compound	space group	system	method	result	experiment
Mg3SSe2	Immm, No. 71	(001) in-plane biaxial strain of +1%	WC	calculated smallest direct gap 2.050 eV	-
AlSbO4	P3121	-	r2SCAN	calculated smallest direct gap 3.558 eV	-
KRbIn2As2O	Cm, No. 8	applied [010]–[100] shear of +1.5%	PBEsol	calculated smallest direct gap 0.761 eV	-
ordered BaSe0.5Te0.5	R-3m, No. 166	-	r2SCAN	calculated smallest direct gap 2.367 eV	-
ε-indium monoselenide	-	(0001) in-plane biaxial strain of +1.2%	HSE06+D3(BJ)	calculated smallest direct gap 0.916 eV	unstrained InSe (P-6m2): band gap = 1.31 eV (4 K, near-band-edge photoluminescence peak)
Se	Cmcm	-	B1WC	calculated smallest direct gap 1.654 eV	Se (P3221): smallest direct gap = 1.95 eV (at an unstated temperature)
Ag2ZnBr4	I-4, No. 82	cell parameters taken from Ag2ZnCl4	HISS+SOC	calculated smallest direct gap 3.704 eV	-
ordered CaAl0.5Ga0.5SbO5	C2, No. 5	-	LDA	calculated smallest direct gap 2.790 eV	-
zinc-blende AlP	F-43m	-1.6% biaxial strain in the (111) plane	HSE06	calculated smallest direct gap 4.263 eV	unstrained AlP (F-43m): smallest direct gap = 3.55 eV (300 K)
Li2SiSe3	Imm2, No. 44	-	B3LYP	calculated smallest direct gap 2.214 eV; Voigt–Reuss–Hill shear modulus 15.21 GPa; Hill Young's modulus E_H 39.18 GPa; ν_H 0.288; longitudinal sound velocity v_l (polycrystalline) 3.948 km/s; shear sound speed (polycrystalline) 2.154 km/s	-
carbon diselenide (CSe2)	Cmce, No. 64	at 1.5 GPa	rVV10	calculated smallest direct gap 1.425 eV	-
NaC2O2	C2/m, No. 12	-	evGW0@r2SCAN	calculated smallest direct gap 5.286 eV	-
CuGa3P2Te2	P-4m2, No. 115	cell parameters taken from CuGa3P2Se2	HSE06	calculated smallest direct gap 1.046 eV	-
Cs4KCuO2Se	P4/mmm, No. 123	-	PBEsol	calculated smallest direct gap 0.826 eV	-
BaCu2TiTe3Se	P1, No. 1	-	r2SCAN+D3(BJ)-ATM	calculated smallest direct gap 0.893 eV	-
chalcopyrite zinc tin nitride	I-42d, No. 122	at 2.5 GPa	GW (G₀W₀@r2SCAN)	calculated smallest direct gap 1.007 eV	-